ScNiBi in F-43m (on the lattice of YNiBi) was studied in PBEsol, where its magnetic moment equals 0.0 μB/atom.
NaAgCl2 in P4/mmm (+2.4% biaxial strain in the (110) plane, other dimensions held) was studied in GW (G0W0 from PBE), where its calculated minimum direct band gap equals 5.200 eV.
A nanosheet of tin disulfide (biaxially strained in plane by +3%) was studied in r²SCAN, where its VBM depth below vacuum equals 7.3 eV.
As2 In3 P1 in Imm2, orthorhombic was studied in PBE0, where its calculated energy band gap equals 1.3 eV. As measured, As2 In3 P1 (alloy, F-43m) has a band gap of 0.7 eV (0 K, transmission edge and photoluminescence).
Within PBEsol+D3(BJ), Ga2 In2 S1 Se3 in P3m1, trigonal (under biaxial strain of -2% in the (0001) plane) is found to have a calculated minimum direct band gap of 0.672 eV.
Within PET-OMat-S (machine-learned potential), A15-type V₃Ge (under uniaxial strain of +1.5% in the [001] direction) is found to have a V/N of 14 Å³/atom. Experimentally, unstrained V3Ge (Pm-3n) has a volume of 13.61 Å³/atom (diffraction).
Cd1 Pb1 Se2 in P3m1, trigonal was studied in LDA (remark: doubtful), where its directional harmonic mean hole mass ⟨1/m_h*⟩⁻¹ equals 0.604 m_e.
Nb3 Si2 Ta3 in R32, rhombohedral was studied in MACE-MPA-0 (machine-learned potential), where its B_0 equals 225 GPa.